Calculations on Ta2VRh [P4/mmm] with OFR2 yield an atomic volume of 15.5 A^3/atom.

Calculations on rhombohedral CrTa4 [No. 166] with DFT (r2SCAN) yield an atomic volume of 16.7 A^3/atom.

With WC, we obtain for trigonal ScRbSbH [No. 156] an atomic volume of 30.1 A^3/atom.

Calculations on Sc3AlN4 [Pm-3m] (-0.75% uniaxial strain along [001]) with DFT (PBEsol) yield an atomic volume of 10.5 A^3/atom.

Experimentally, Ni (Fm-3m) has a volume of 10.94 Å³/atom (293 K, diffraction). Calculations on cubic Ni [No. 223] with PET-OMat-S (machine-learned potential) yield an atomic volume of 11.0 A^3/atom.

Calculations on trigonal Rh2MgCaGe2 [No. 164] with hybrid DFT (HSE06) yield an atomic volume of 18.2 A^3/atom.

With DFT (LDA), we obtain for trigonal ordered Mg0.75Zn0.25O [No. 156] (+1.5% equibiaxial strain in (0001)) an atomic volume of 11.8 A^3/atom.

With DFT (r2SCAN), we obtain for tetragonal Ti4Ag [No. 139] an atomic volume of 17.2 A^3/atom.

With DFT (PBEsol), we obtain for cubic RhIrLa2 [No. 225] an atomic volume of 22.1 A^3/atom.

When unstrained Ni3Sn (Pm-3m) is measured, the volume is 13.03 Å³/atom (diffraction). With PET-MAD-S 1.6 (machine-learned potential), we obtain for L12 Ni3Sn [Pm-3m] (+3% biaxial strain in the (001) plane) an atomic volume of 12.9 A^3/atom.

Calculations on hexagonal Ta2ZrC [No. 194] with DFT (r2SCAN) yield an atomic volume of 16.2 A^3/atom.

With PET-OMAD-S+D3(BJ) (machine-learned potential), we obtain for monoclinic H4SnP2F2 [No. 12] (-3% equibiaxial strain in (001)) an atomic volume of 13.2 A^3/atom.

Experimentally, LuVO4 (I41/amd) has a volume of 12.80 Å³/atom (298 K, diffraction). Calculations on zircon-type LuVO4 [I41/amd] with B3LYP+SOC yield an atomic volume of 13.1 A^3/atom.

With rVV10, we obtain for monoclinic W4S2TeSe5 [No. 8] (remark: doubtful: it relaxed to a cell whose proportions differ from the given one's by over 8%) an atomic volume of 21.3 A^3/atom.

Calculations on monoclinic GaSBr [No. 12] with rVV10 yield an atomic volume of 26.3 A^3/atom.

With DFT (r2SCAN), we obtain for tetragonal Ti2N2O [No. 139] an atomic volume of 14.1 A^3/atom.

Calculations on tetragonal PdNb6Mo [No. 139] with TM yield an atomic volume of 17.1 A^3/atom.

With DFT (PBEsol), we obtain for rhombohedral ordered Sn0.5Ge2.5C [No. 160] (+0.75% equibiaxial strain in (0001)) an atomic volume of 18.8 A^3/atom.

Calculations on tetragonal Pt2CoSc3 [No. 123] with hybrid DFT (HSE06) (remark: doubtful) yield an atomic volume of 17.3 A^3/atom.

When RuLaSi (P4/nmm) is measured, the volume is 20.92 Å³/atom (diffraction). With DFT (PBEsol), we obtain for tetragonal RuLaSi [No. 129] an atomic volume of 20.7 A^3/atom.

Calculations on monoclinic Sc2Ge2Se7 [No. 12] with DFT (r2SCAN) yield an atomic volume of 27.2 A^3/atom.

With DFT (r2SCAN), we obtain for tetragonal ordered In0.5Al0.5Sb [No. 115] (-1.6% equibiaxial strain in (001)) an atomic volume of 31.7 A^3/atom.

Calculations on ZrAl3-type InPd3 [No. 139] (-2% equibiaxial strain in (100)) with PET-MAD-S 1.6 (machine-learned potential) yield an atomic volume of 15.7 A^3/atom.

Calculations on trigonal AlGaInN3 [No. 156] (-2% equibiaxial strain in (11-20)) with SCAN+rVV10 yield an atomic volume of 12.0 A^3/atom.